Computed values

Formula	Symmetry	Case	Theory	Result	expt.
SrC<sub>2</sub>-II	C2/c, monoclinic	-	DFT-LDA	volume 18.1 Å³ per atom	volume = 19.25 Å³/atom (diffraction)
LuSbI<sub>6</sub>	C2, monoclinic	-	SevenNet-0+D3(BJ) (machine-learned potential)	volume 40.4 Å³ per atom	-
In<sub>3</sub>Al<sub>2</sub>N<sub>4</sub>As	R3m, rhombohedral	(10-10)-plane biaxial strain: -3%, cell clamped out of plane	PET-OMat-S (machine-learned potential)	wavenumber of the lowest-lying optical phonon at the Brillouin zone centre (negative if imaginary) 35.75 cm-1	-
HfRu2As2	I4/mmm	on the lattice of HfRu2P2	DFT-LDA	electronic DOS in a window of about ±0.2 eV centered on the Fermi energy 0.333 states/eV per atom	-
Cs2ZnTiTe4	No. 121	-	PET-OMat-S (machine-learned potential)	wavenumber of the lowest-lying optical phonon at the Brillouin zone centre (negative if imaginary) 25.77 cm-1	-
Mg2ScTaO6	R3	+1.5% biaxial strain in the (0001) plane	HSE06 hybrid DFT	calculated min. direct gap 6.226 eV	-
ZrTiN2	P-3m1	-	r2SCAN meta-GGA	ΔE<sub>f</sub> -1.79 eV per atom	-
HfV2SiC4	P3m1	on the lattice of HfCr2SiC4	r2SCAN meta-GGA	wavenumber of the lowest-lying optical phonon at the Brillouin zone centre (negative if imaginary) 87.00 cm-1	-